Computed values

Task: estimate the r2SCAN result for Sc5As2S (Pnma).
Answer: volume 19 A^3/atom

Task: estimate the r2SCAN+rVV10 result for Sb2Se2S (Pnma).
Answer: B0 25 GPa

Task: estimate the r2SCAN result for a (20-3) slab of Ba2 Cd2 Cu2 S5 (C2/m).
Answer: specific surface energy 0.4 J/m2

Task: estimate the derived from HSE06, and from the study of doping limits (r2SCAN, against HSE06's band edges) result for ZnSiAsP (I212121).
Answer: separation of the n-type and p-type Fermi-level pinning energies 1.90 eV

Task: estimate the the study of a defect (r2SCAN, against HSE06's band edges) result for interstitial Zn in CuInSnSe4 (I-4).
Answer: defect formation energy E_f (EF at midgap, most favorable chemical potentials) 0.71 eV and interstitial formation energy at mid-gap (elemental reference) -0.62 eV

Task: estimate the r2SCAN result for CaGeO3 perovskite (Pnma).
Answer: volume 10 A^3/atom
As measured, CaGeO3 (Pnma) has a volume of 10.32 Å³/atom (diffraction).

Q: What does r2SCAN give for Ba3 Pd2 Zn1 (Pnma)?
A: The rigidity modulus is 10 GPa and the modulus of elasticity is 27 GPa.

Task: estimate the r2SCAN result for Fe in an interstitial position (Fe_i) in ordered Cd0.8Zn0.2O (R3m) (remark: may include the filling of a band, with the framework broken).
Answer: Eb of one added Fe atom 0.20 eV

Q: What does r2SCAN give for Ca1 In5 O8 (R-3m)?
A: The rigidity modulus is 45 GPa and the modulus of elasticity is 123 GPa.

Q: What does rev-vdW-DF2 give for Y2C electride (R-3m)?
A: The ρ_calc is 4.67 g/cm^3.

Q: What does r2SCAN give for C4 Hf1 Nb3 (Cmmm)?
A: The volume is 12 A^3/atom.

Task: estimate the r2SCAN+U result for Sr2NbMoO6 (C2/m).
Answer: ΔEf -3.0 eV per atom